First-principles data

## InAl₂As₃ in I-4m2, No. 119, (100) surface, 8.2 Å thick film
revPBE results
calculated bandgap: 1.08 eV

## β-silicon nitride, (0001) surface, 5.8 Å thick film
r²SCAN results
remark: doubtful: it includes the strain energy of another functional's geometry
γ_surf: 2.92 J/m²
expt.: Si3N4 (phase not stated): mean surface energy 1.8 J/m² (clean powder surface)

## ordered CdI₁.₅Cl₀.₅, two-dimensional (2D) nanosheet
GGA-PBE results
calculated bandgap: 2.32 eV

## magnesium telluride, (001) thin film, roughly 12 angstroms thick
GGA-PBE results
E_vac − E_VBM: 5.05 eV

## MgZn₅O₆ in P3m1, No. 156, neutral magnesium-on-zinc antisite (site 5 of 5), 36-atom simulation cell, with respect to the elemental phases
GGA-PBE results
formation enthalpy: -2.44 eV

## B4P2AsBi in Pmm2
GFN1-xTB (tight binding) results
mean atomic volume: 13.9 Å3/atom

## 1T-SnSSe, two-dimensional (2D) nanosheet, 2L
HSE results
calculated bandgap: 1.49 eV
expt.: SnSSe (alloy, P-3m1): band gap 1.59 eV (nanostructure, diffuse reflectance)

## tungsten mononitride in P6₃mc, No. 186, (10-10) surface, 10.1 Å thick film
GGA-PBE results
density of electronic states g(E) within roughly 0.4 eV on either side of the Fermi level: 0.618 states/eV per atom

## 2H-silver cobalt oxide in P6₃/mmc, No. 194
GGA-PBEsol results
mean atomic volume: 10.7 Å3/atom

## BiInSe₃ in P2₁/m, No. 11
PET-OMat-S+D3(BJ) (machine-learned potential) results
shear modulus (VRH average): 17.78 GPa
VRH-averaged elastic modulus E: 45.66 GPa
ν_VRH: 0.284

## ordered Sn₀.₇₅Si₀.₂₅ in P-4m2, No. 115
GFN1-xTB (tight binding) results
mean atomic volume: 30.6 Å3/atom

## cotunnite-type lead(II) fluoride, (001) surface, 3.8 Å thick film
r²SCAN results
average nearest-neighbor distance ⟨d_NN⟩: 2.288 Å
vertical distance between the film's topmost and bottommost nuclei: 2.053 Å
minimum atomic pair distance r_min: 2.244 Å

## TaSiC₂ in R3m, No. 160, (11-20) surface, 6.4 Å thick film
LDA results
conduction band minimum below the vacuum level: 4.22 eV

## Hf2Ti3N5 in I4/mmm, neutral N vacancy (next to 5 Hf and 1 Ti), 50-atom cell
GGA-PBEsol results
density of electronic states g(E) within roughly 0.4 eV on either side of the Fermi level: 0.392 states/eV per atom

## ordered Sn₀.₂₅Ge₀.₇₅ in P3m1, No. 156
GGA-PBE results
unit-cell edge length a: 4.235 Å
c-axis lattice parameter: 13.86 Å

## ordered In₀.₅Al₁.₅O₃ in R3, No. 146, nitrogen-on-oxygen substitution (4-fold site), doped with 16.7% nitrogen
GGA-PBE results
total magnetization of the cell: 1 Bohr magnetons
maximum spin magnetic moment on a single atom: 0.512 Bohr magnetons

## 2H-gallium(III) phosphide, neutral gallium vacancy defect, 36-atom host supercell, Ga-rich regime
PBE+D3 results
remark: doubtful: it includes the strain energy of another functional's geometry
formation enthalpy: 4.24 eV

## ordered Fe₃NiAs₁.₅P₀.₅ in Pm, No. 6
GGA-PBEsol results
mean P–neighbor distance (9 nearest neighbors): 2.334 Å
mean As–neighbor distance (9 nearest neighbors): 2.402 Å

## Ga₃P₂As in P3m1, No. 156, (11-20) surface, 5.8 Å thick film
r²SCAN results
E_vac − E_VBM: 5.46 eV

## AgSe₃ in Im-3m, No. 229
LDA results
calculated bandgap: 0.00 eV

## CsTlClBr in P4mm, No. 99, (110) surface, 6.9 Å thick film
PET-OMAD-S (machine-learned potential) results
γ_surf: 0.07 J/m²

## LaLu₂YO₆ in Pm, No. 6
GGA-PBEsol results
mean atomic volume: 13.6 Å3/atom

## BaPbSSe in R3m, (11-20) surface, 9.0 Å film
GGA-PBE results
conduction band minimum below the vacuum level: 2.17 eV

## γ-gallium(II) selenide, arsenic-on-selenium substitution (site 1 of 2), -1% biaxial strain in the (0001) plane, 1/14 doping
PET-OMat-S+D3(BJ) (machine-learned potential) results
substitution energy: 1.31 eV